Computed values

When the (100) surface of beta-Ga2O3 (C2/m) (11.9 Å film) is calculated with PBE0@PBE, the calculated smallest direct gap is 4.712 eV. In the lab, bulk Ga2O3 (β, monoclinic, C2/m) shows a smallest direct gap of 4.76 eV.
When orthorhombic Al3As2Sb (No. 44) is calculated with DFT (PBE), the calculated smallest direct gap is 1.090 eV.
We ran HSE06@PBE on the (100) face of tetragonal ordered Na0.5Li0.5GaTe2 (No. 82) (6.8 Å thick) and found that its calculated smallest direct gap is 2.073 eV.
When a free-standing 2D crystal of orthorhombic silver(I) nitrite (No. 44) (1-layer slab) is calculated with rev-vdW-DF2, the calculated smallest direct gap is 1.811 eV.
We ran DFT (PBEsol) on tetragonal InSc2Y2N5 (No. 107) and found that its calculated smallest direct gap is 0.231 eV.
When a (110) film of ZnS (about 10 Å thick, with Se for the outermost S) is calculated with HSEsol, the calculated smallest direct gap is 3.179 eV.
When the (010) face of monoclinic ordered Mg0.25Cd0.75O (No. 8) (7.1 Å thick) is calculated with r2SCAN meta-GGA, the calculated smallest direct gap is 1.469 eV.
We ran HSEsol on the (110) face of beta-cristobalite silicon(IV) oxide (No. 122) (5.3 Å thick) and found that its calculated smallest direct gap is 5.942 eV. In experiments on bulk SiO2 (P42/mnm), the optical gap is 8.75 eV (single crystal, 290 K, optical absorption threshold).
When a free-standing 2D crystal of monoclinic ordered Hf0.5Zr0.5S2 (No. 12) (number of layers: 2) is calculated with PBE0@PBE, the calculated smallest direct gap is 2.662 eV.
When a free-standing 2D crystal of monoclinic PTeAsSe2 (No. 8) (number of layers: 2) is calculated with HSE06@PBE, the calculated smallest direct gap is 0.652 eV.
We ran PBE+D3(BJ) on hexagonal ordered GaTe0.5Se0.5 (No. 186) and found that its calculated smallest direct gap is 0.325 eV. When GaTe0.5Se0.5 (alloy, monoclinic, C2/m) is measured, the band gap is 1.8 eV (nanostructure, photoluminescence).
When the (110) face of cadmium germanium diphosphide chalcopyrite (4.0 Å thick) is calculated with GLLB-SC, the calculated smallest direct gap is 2.294 eV. As measured, bulk CdGeP2 (chalcopyrite, I-42d) has a band gap of 1.72 eV.